Computed values

crystal & space group & system & functional & remark & theoretical band-gap energy [eV] & lab value \\
\hline
Ba2N2Zn & I4/mmm & -3% biaxial strain in the (100) plane, other dimensions held & DFT (LDA) & doubtful: the gap is so narrow that the bands may be crossed or inverted & 0.08 & - \\
ordered W0.25Mo0.75 & Immm & - & DFT (PBEsol) & - & 0.00 & - \\
O3SnZr & Pm-3m & at 5 GPa & DFT (r2SCAN) & - & 2.10 & - \\
NO2SrTa & Ama2 & - & HSE06@PBE & - & 2.43 & NO2SrTa (tetragonal perovskite, I4/mcm): band gap = 2.1 eV (powder, diffuse reflectance) \\
ordered Mg0.5Cd0.25Zn0.25O & P4/mmm & - & RPBE & - & 0.31 & - \\
CdZnSi2O6 & R3 & +1% uniaxial strain along [1-100] & DFT (PBEsol) & - & 2.96 & - \\
Al2O3 & R3m & +2.4% uniaxial strain along [0001] & DFT (LDA) & - & 4.34 & unstrained Al2O3 (phase not stated): band gap = 8.8 eV (direct) \\
CoO5SrY2 & Immm & spins ferromagnetic & DFT (PBEsol) & - & 0.00 & - \\
cubic hafnium dioxide & - & - & DFT (PBE) & - & 3.76 & HfO2 (amorphous): band gap = 5.7 eV (electron energy loss spectroscopy) \\
ZnCl2 (zinc(II) chloride) & R-3m & - & HSE03 & - & 5.44 & - \\
HfZrSnS6 & P3m1 & -1% biaxial strain in the (0001) plane & HSE06@PBE & - & 1.71 & - \\
LiRh2Si2 & P4/mbm & - & DFT (PBE) & - & 0.00 & - \\
EuPbS2 & R-3m & -1.5% biaxial strain in the (0001) plane & DFT (r2SCAN) & - & 0.20 & - \\
cubic dirubidium selenide & - & +1.6% biaxial strain in the (110) plane & PBEsol+D3(BJ) & - & 1.65 & - \\
NbO6Pb2Y & P4/mmm & on the lattice of ScPb2NbO6 & hybrid DFT (HSE06) & - & 2.11 & - \\
ZrSiO4 (zirconium(IV) silicate) & P2 & - & HSE06@PBE & - & 6.72 & ZrSiO4 (I41/amd): band gap = 7.1 eV (estimate from synchrotron-excited luminescence spectra) \\
MoNbSe2Te2 & P-6m2 & - & PBE+D3(BJ) & - & 0.00 & - \\
D022 tantalum trialuminide & I4/mmm & at 8 GPa & PBE+SOC & - & 0.00 & TaAl3 (I4/mmm) at ambient pressure: band gap = 0 eV (metallic, no gap) \\
Sb2Se2Te & R3m & +2% biaxial strain in the (0001) plane, other dimensions held & r2SCAN+rVV10 & - & 0.32 & - \\
KNaTaNbO6 & Pmmm & -2.4% biaxial strain in the (100) plane, other dimensions held & DFT (PBEsol) & - & 1.91 & - \\
O6Sc2SnZn & P-6m2 & at 8 GPa & hybrid DFT (HSE06) & - & 1.61 & - \\
GaInO6Zn3 & R3m & at 3 GPa & WC & - & 1.14 & GaInO6Zn3 (amorphous): optical gap = 2.95 eV (298 K, nominal target composition, film Zn content differs, Tauc plot) \\
Sn2S3Se & - & sheet, on the lattice of W2S3Se & DFT (LDA) & - & 0.00 & - \\
AsCd2MgP & P3m1 & +3.6% uniaxial strain along [11-20] & PBE+D3(BJ) & - & 0.00 & - \\
LaMoP3 & Ama2 & at 2 GPa & hybrid DFT (HSE06) & - & 0.00 & - \\
BaCaSb4 & Pm & +0.8% biaxial strain in the (001) plane & DFT (r2SCAN) & - & 0.00 & - \\
C2PbSi & P3m1 & -1% biaxial strain in the (0001) plane & HSE06@PBE & - & 1.31 & - \\
ordered WS0.5Se1.5 & P2/m & +2% biaxial strain in the (001) plane, other dimensions held & HSE06@PBE & - & 1.23 & - \\
HfGe2SiO8 & Pmmm & +1% uniaxial strain along [001] & HSE06@PBE & - & 3.45 & - \\
CaO (calcia) & - & at 4 GPa & DFT (PBE) & - & 3.65 & CaO (Fm-3m) at ambient pressure: band gap = 6.9 eV (direct, from optical data) \\
RuCo2 & P-3m1 & - & DFT (PBEsol) & not the ground state & 0.00 & - \\
SiO2 (silicon(IV) oxide) & P6222 & +2.4% biaxial strain in the (0001) plane, other dimensions held & PBE0@PBE & - & 7.88 & unstrained SiO2 (amorphous, fused silica): band gap = 8.9 eV \\